First-principles data

rev-vdW-DF2 predicts that Pb7Bi4Se13 (space group C2/m) has a cell volume per atom of 29.5 Å^3/atom. When it is measured, the volume is 28.80 Å³/atom (300 K, diffraction). r2SCAN0 gives the gold chloride AuCl₃ (space group P2₁/c) a cell volume per atom of 28.4 Å^3/atom. In the lab, it shows a volume of 26.81 Å³/atom (diffraction). rVV10 gives the barium manganese oxide BaMnO₃ (space group P6₃mc) a cell volume per atom of 13.8 Å^3/atom. When BaMnO3 (P63/mmc) is measured, the volume is 13.54 Å³/atom (diffraction). PBEsol predicts that Sr2Si5N8 (space group Pmn21) has a cell volume per atom of 12.1 Å^3/atom. PBEsol predicts that sulvanite Cu₃NbS₄ has a cell volume per atom of 19.9 Å^3/atom. When it is measured, the volume is 20.80 Å³/atom (294 K, diffraction). r2SCAN+D3 predicts that B₁₁Ba₄FO₂₀ (space group Cmc2₁) has a cell volume per atom of 12.0 Å^3/atom. Measurements on it find a volume of 12.04 Å³/atom (296 K, diffraction). BLYP predicts that A15 Cr₃Si has a cell volume per atom of 11.9 Å^3/atom. In experiments on Cr3Si (Pm-3n), the volume is 11.81 Å³/atom (diffraction). vdW-DF2 predicts that the lanthanum lutetium selenide La₃LuSe₆ (space group Pnnm) has a cell volume per atom of 29.8 Å^3/atom. In the lab, it shows a volume of 26.68 Å³/atom (193 K, diffraction). vdW-DF-cx predicts that the molybdenum germanide Mo₅Ge₃ (space group P6₃/mcm) has a cell volume per atom of 15.1 Å^3/atom. vdW-DF3-opt2 predicts that orthorhombic LaScO3 (space group Pnma) has a cell volume per atom of 13.2 Å^3/atom. When it is measured, the volume is 13.31 Å³/atom (diffraction). optB88-vdW predicts that hexagonal close-packed Lu has a cell volume per atom of 28.1 Å^3/atom. As measured, it has a volume of 29.50 Å³/atom (diffraction). PBE+D3 gives perovskite NdO₃Sc a cell volume per atom of 12.9 Å^3/atom. As measured, it has a volume of 12.91 Å³/atom (diffraction). PET-OMat (a learned potential that was trained on PBE), at its own relaxed structure and not DFT's predicts that brucite Mg(OH)2 (space group P-3m1) has a cell volume per atom of 8.4 Å^3/atom. Experimentally, it has a volume of 8.20 Å³/atom (diffraction). vdW-DF3-opt2 gives beta-AlLi (space group Fd3̄m) a cell volume per atom of 15.8 Å^3/atom. SCAN predicts that CuAu-type IrNb has a cell volume per atom of 15.6 Å^3/atom. When it is measured, the volume is 15.65 Å³/atom (diffraction). revTPSS predicts that α-ThC2 (space group C2/c) has a cell volume per atom of 15.4 Å^3/atom. In the lab, it shows a volume of 14.69 Å³/atom (diffraction).